Pd$_{3}$Se$_{2}$Tl$_{2}$ (#166) by DFT-r2SCAN -> cell volume per atom 21.3 Å3/atom
La3Si2O8Cl (C2/c) by DFT-r2SCAN -> cell volume per atom 14.9 Å3/atom; vs expt.: volume 14.80 Å³/atom (diffraction)
uranium arsenide (#166) by DFT-r2SCAN -> cell volume per atom 25.7 Å3/atom; vs expt.: UAs (Fm-3m): volume 23.96 Å³/atom (diffraction)
natroxalate (sodium oxalate) by DFT-r2SCAN -> cell volume per atom 11.6 Å3/atom; vs expt.: volume 11.92 Å³/atom (295 K, diffraction)
CuEuFSe (#129) by DFT-r2SCAN -> cell volume per atom 17.7 Å3/atom; vs expt.: volume 18.14 Å³/atom (diffraction)
Br$_{2}$Cu$_{3}$O$_{6}$Te$_{2}$ (#12) by r²SCAN+rVV10 -> cell volume per atom 17.3 Å3/atom; vs expt.: volume 17.61 Å³/atom (diffraction)
magnesium metasilicate (#61) by DFT-r2SCAN -> cell volume per atom 10.4 Å3/atom; vs expt.: volume 10.39 Å³/atom (diffraction)
Hf$_{7}$O$_{16}$Zr (#2) by DFT-r2SCAN -> cell volume per atom 11.6 Å3/atom
GeS$_{3}$Si (#14) by r²SCAN+rVV10 -> cell volume per atom 23.2 Å3/atom
As$_{3}$Ni$_{5}$Sr (#63) by DFT-r2SCAN -> cell volume per atom 14.9 Å3/atom
perovskite lanthanum scandate by DFT-r2SCAN -> cell volume per atom 13.3 Å3/atom; vs expt.: volume 13.31 Å³/atom (diffraction)
Ba3SrBiO6 (R-3) by DFT-r2SCAN -> cell volume per atom 18.5 Å3/atom
post-perovskite calcium iridate by DFT-r2SCAN -> cell volume per atom 11.3 Å3/atom; vs expt.: volume 11.31 Å³/atom (293 K, diffraction)
Al$_{4}$O$_{8}$Si (#12) by DFT-r2SCAN -> cell volume per atom 9.5 Å3/atom
Ba$_{2}$Mn$_{3}$O$_{2}$Sb$_{2}$ (#139) by DFT-r2SCAN -> cell volume per atom 21.9 Å3/atom
Cs3B6H12Se4Br (P63mc) by DFT-r2SCAN -> cell volume per atom 17.0 Å3/atom